DFT results

Calculations on As1 Ga5 Sb4 [Imm2, orthorhombic] (-1.5% uniaxial strain along [100]) with PBE yield a d_max from Sb to its first coordination shell of 2.693 Å and a ⟨ε⊥⟩ of 0.338 %. With vdW-DF-cx, we obtain for Ge4 Ir2 Ni1 Pd1 [Pm, monoclinic] an E_form of -0.31 eV atom⁻¹. Calculations on Au1 Ge1 N1 [P6_3mc, hexagonal] with PBE yield a calculated density of 9.682 g/cm3, an average nearest-neighbour interatomic distance of 2.232 Å, a lattice parameter along the a axis of 3.008 Å and a mean bond length between the Au site and its 13 nearest neighbours of 3.116 Å. Calculations on Cs1 Mn2 P2 [I4/mmm, tetragonal] (spins ferromagnetic) with LDA (remark: doubtful: it includes the strain energy of another functional's geometry) yield an E_form of -0.50 eV atom⁻¹. Calculations on Ge1 N4 Si2 [P2_1/m, monoclinic] (+2% biaxial strain in the (001) plane) with r2SCAN yield a harmonic average of the effective mass of holes over crystal directions of 1.074 m_e. With PBE, we obtain for Co1 Pt2 Si6 [Immm, orthorhombic] (on the lattice of CoNi2Si6) an average nearest-neighbour interatomic distance of 2.261 Å and a mean bond length between the Pt site and its 8 nearest neighbours of 2.395 Å. Calculations on Ag1 Pd2 Ti1 [Fm-3m, cubic] with PET-OMAD-S (machine-learned potential) yield a lowest zone-centre optic mode frequency (negative when imaginary) of 131.9 cm⁻¹. Calculations on Al2 In1 P3 [P3m1, trigonal] with PBE+D3(BJ) yield a harmonic average of the effective mass of holes over crystal directions of 0.300 m_e. Calculations on Ga1 In3 [Cmmm, orthorhombic] (at 3 GPa) with PBE yield an average volume per atom of 23.8 Å3/atom. Calculations on Al2 As1 P1 [R3m, rhombohedral] with PET-OMAD-S (machine-learned potential) yield an E_form of -0.49 eV atom⁻¹. Calculations on GaSb [Cmcm] with r2SCAN+D3(BJ) (remark: doubtful: it includes the strain energy of another functional's geometry) yield an E_form of 0.05 eV atom⁻¹. In the lab, GaSb (F-43m) shows a formation enthalpy of -42 kJ/mol, or -0.22 eV/atom (298 K, thermochemical tables). Calculations on kesterite Cu2ZnSnSe4 [I-4, tetragonal] (-0.75% biaxial strain in the (001) plane) with PBE+D3(BJ) yield an average volume per atom of 23.5 Å3/atom. As measured, unstrained Cu2ZnSnSe4 (I-42m) has a volume of 22.93 Å³/atom (diffraction). Calculations on S1 Se1 Zr1 [R3m, rhombohedral] with LDA yield an average volume per atom of 22.2 Å3/atom. Calculations on S3 Se4 Te1 W4 [P3m1, trigonal] (at 1 GPa) with GFN1-xTB (tight binding) yield an average volume per atom of 17.8 Å3/atom. With PBE+D3(BJ), we obtain for Bi1 Sb1 Se1 Te2 [P1, triclinic] (+4.5% shear strain between [100] and [001]) (remark: doubtful: it relaxed to a cell whose proportions differ from the given one's by over 8%) an E(ε) − E(0) of 7.376 meV atom⁻¹ and a shear stress of 1.613 GPa. With rSCAN, we obtain for Ge1 Si1 [P6_3/mmc, hexagonal] an average volume per atom of 17.8 Å3/atom. Calculations on β-Ge3N4 (+2.4% uniaxial strain along [0001]) with PBE yield a calculated direct band gap of 1.768 eV. Calculations on C1 Ge3 Si2 Sn2 [R3m, rhombohedral] with PET-MAD-S 1.6 (machine-learned potential) (remark: without LO-TO splitting) yield a highest Γ-point phonon frequency of 735 cm⁻¹. With PBE, we obtain for Al3 In2 N8 Sc3 [Cm, monoclinic] (+2.25% biaxial strain in the (010) plane) (remark: doubtful) a conduction-band effective mass of 1.49 m_e. With MACE-MPA-0 (machine-learned potential), we obtain for Li2ScTaRh4 [R-3m] an E_form of -0.61 eV atom⁻¹. Calculations on Co1 Cu1 Pd1 [P-3m1, trigonal] (-1.5% biaxial strain in the (0001) plane) with SevenNet-0 (machine-learned potential) yield an average volume per atom of 12.7 Å3/atom. With PBEsol, we obtain for Hf4 N5 Zr1 [R-3m, rhombohedral] (+3% biaxial strain in the (010) plane) a density of states within about 0.2 eV of the Fermi energy of 0.307 states/eV per atom, an E(ε) − E(0) of 32.75 meV atom⁻¹ and a ⟨σ∥⟩ (tension positive) of 14.79 GPa. Calculations on monoclinic InSe [C2/m] (+1.5% biaxial strain in the (010) plane) with PET-OMAD-S+D3(BJ) (machine-learned potential) (remark: without LO-TO splitting) yield a highest Γ-point phonon frequency of 211 cm⁻¹. Experiment gives unstrained InSe (gamma (layered), R3m) a highest zone-centre phonon of 227 cm⁻¹ (Raman). With r2SCAN+rVV10, we obtain for Al1 In1 N2 [P4/mmm, tetragonal] an average volume per atom of 10.7 Å3/atom. Calculations on Mo3 S8 W1 [Imm2, orthorhombic] with GFN1-xTB (tight binding) (remark: doubtful) yield a harmonic average of the effective mass of holes over crystal directions of 1.191 m_e. With PBEsol, we obtain for Co3NiSi4 [R3] (+3% uniaxial strain along [1-100]) a density of states within about 0.2 eV of the Fermi energy of 0.405 states/eV per atom. Calculations on Ba3 O9 Ti2 Zr1 [Pmm2, orthorhombic] with PBE yield a conduction-band effective mass of 0.77 m_e. With GFN1-xTB (tight binding), we obtain for Mo1 S3 Se1 W1 [P3m1, trigonal] (-1% biaxial strain in the (0001) plane) an average volume per atom of 17.4 Å3/atom. Calculations on Cd3 Se1 Te2 [C222, orthorhombic] (-1.5% biaxial strain in the (100) plane) with PBE yield a density of states within about 0.2 eV of the Fermi energy of 0.008 states/eV per atom, an E(ε) − E(0) of 2.957 meV atom⁻¹ and a ⟨σ∥⟩ (tension positive) of -0.990 GPa. Calculations on Cd1 Mn1 O6 Ti2 [R3, rhombohedral] with PBE yield an average volume per atom of 11.6 Å3/atom. Calculations on Ga3 In5 Se5 Te3 [Cm, monoclinic] (-3% uniaxial strain along [010], other dimensions held) with LDA yield a conduction-band effective mass of 0.06 m_e. With r2SCAN, we obtain for P1 Re3 [I-42m, tetragonal] a calculated band-gap energy of 0.00 eV.